Simulation summary

r²SCANh predicts that ordered Mg$_{2}$Ga$_{0.875}$Al$_{0.125}$PN$_{4}$ (space group Cm) has a formation energy of -1.02 eV/atom. DFT-r2SCAN gives SnOs (space group P2$_{1}$3) a formation energy of 0.46 eV/atom. DFT-r2SCAN gives Ba2IrO3 (space group Immm) a formation energy of -2.12 eV/atom. DFT-r2SCAN gives ThIrPt2B (space group P4mm) a formation energy of -0.94 eV/atom. r²SCAN+rVV10 gives Cu$_{3}$SrAs$_{2}$ (space group C2/m) a formation energy of -0.51 eV/atom. DFT-r2SCAN gives NiAs-type CrSb (space group P63/mmc) a formation energy of -0.15 eV/atom. In experiments on it, the formation enthalpy is -6 kJ/mol (give or take 0.028, at 298 K, by direct synthesis calorimetry). r²SCAN+rVV10 predicts that LiAgInF5 (space group C2/c) has a formation energy of -2.50 eV/atom. DFT-r2SCAN predicts that Zn$_{8}$Cd$_{7}$CaSe$_{8}$S$_{8}$ (space group P1) has a formation energy of -0.86 eV/atom. DFT-r2SCAN predicts that Zr16Ti16NiGa8C24 (space group P-6m2) (no spin) has a formation energy of -0.89 eV/atom. DFT-r2SCAN gives perovskite LuNdO$_{3}$ a formation energy of -3.73 eV/atom. DFT-r2SCAN predicts that Sr2Mg16Ga (space group R3m) has a formation energy of -0.06 eV/atom. DFT-r2SCAN gives Sn$_{2}$Au$_{7}$ (space group R-3m) a formation energy of 0.06 eV/atom.